DFT results

Compound, Symmetry, Case, Functional, Remark, Result, expt.
ZnC4H4Se3S, P1, -, MGGAC, -, calculated energy band gap 2.52 eV, -
OsIn3, P42/mnm, -, PBEsol, -, K_0 106 GPa, -
Co3Si2, R-3m, -, r2SCAN, -, lowest zone-centre optic mode frequency (negative when imaginary) 134.5 cm^-1, -
IrPdIn, C2/m, -, MACE-MPA-0 (machine-learned potential), -, Hill shear modulus 51.75 GPa; E_Hill 140.3 GPa; ν (Hill average) 0.355; longitudinal sound velocity v_l (polycrystalline) 4.079 km s⁻¹; v_t (polycrystal) 1.933 km s⁻¹; θ_D from the mean sound velocity 254.2 K, -
lanthanum tantalate, Cmc2_1, "+2% [010] uniaxial strain, lateral dimensions fixed", PBEsol, -, lowest zone-centre optic mode frequency (negative when imaginary) 55.86 cm^-1; mean electronic dielectric constant ε_∞ 5.122; static refractive index n(0) averaged over directions 2.263, "unstrained LaTaO4 (monoclinic P21/c): electronic permittivity 4.63 (ceramic, 300 K, infrared reflectivity fit)"
Sr2ScO3Cl, P4/nmm, -, r2SCAN, -, cell parameter a 4.080 Å; cell length c 14.12 Å; density 4.290 g/cm³; mean nearest-neighbour distance 2.289 Å; shortest Cl–neighbor distance in the first coordination shell 2.980 Å; maximum distance from Cl to its first-shell neighbors 3.583 Å, "a = 4.081, c = 14.111 Å (single crystal, X-ray diffraction)"
Sr2ThS4, Cmmm, -, r2SCAN, without LO-TO splitting, highest-frequency Γ mode without LO–TO splitting 279 cm^-1, -
Nb3Au2, I4/mmm, under biaxial strain of -1.2% in the (001) plane, PBEsol, -, lowest zone-centre optic mode frequency (negative when imaginary) 98.49 cm^-1, -
Ca2ZrMnO6, Fm-3m, -, SCAN, not the ground state; doubtful: it includes the strain energy of another functional's geometry, E_form -3.11 eV per atom, -
ZrSi5C6, R3, at the lattice parameters of TiSi5C6, GFN1-xTB (tight binding), -, calculated lowest direct bandgap 1.441 eV, -
Ba3SrHf2S8, C2, -, HISS, -, calculated lowest direct bandgap 4.371 eV; hole effective mass (harmonic mean over directions) 1.565 m_0, -
K2Li4PSb, Pmm2, -, HISS, -, conduction-band effective mass 0.31 m_0, -
BeTe, F-43m, -, HSE06, -, calculated energy band gap 2.69 eV, band gap 2.8 eV (indirect)
Cd2PdPtH8, C2/m, -, HSE12+SOC, -, density of states within about 0.4 eV of the Fermi energy 0.041 states/eV per atom, -
ZnAl2SiO6, R3, -, BLYP, -, calculated energy band gap 4.23 eV, -
Ca2La4Co3Ni, Cm, -, LDA, doubtful: it includes the strain energy of another functional's geometry, enthalpy of mixing ΔH_mix from the Cmmm end members CaLa2Ni2 and CaLa2Co2 -1.222 meV per atom, -
MnCo2AuN, P4/mmm, at the lattice parameters of MnCo2CuN, HSE06, -, lowest zone-centre optic mode frequency (negative when imaginary) 150.7 cm^-1, -
KNaCdSn, F-43m, -, PBEsol, -, ν (Hill average) 0.277; longitudinal sound velocity v_l (polycrystalline) 3.035 km s⁻¹; v_t (polycrystal) 1.686 km s⁻¹; θ_D from the mean sound velocity 187.5 K, -
AgInGeS4, I-4, -, HSE06, -, calculated energy band gap 2.72 eV, -
PbCd3Se3Te, Pmm2, "+3% biaxial strain in (010), no Poisson relaxation", optPBE-vdW, -, calculated energy band gap 1.14 eV, -
CoMn2Ni, P4/mmm, at the lattice parameters of CoPt2Ni, PBEsol, without LO-TO splitting, highest-frequency Γ mode without LO–TO splitting 262 cm^-1, -
Cu2SiSe2Te, Imm2, -, HSE06, -, conduction-band effective mass 0.26 m_0, -
Cs3H2F, Immm, -, PBEsol, -, mean atomic volume 28.8 Å³/atom, -
OF2, I41/amd, at 2 GPa, HSE06+D3, -, lowest zone-centre optic mode frequency (negative when imaginary) -34.63 cm^-1, -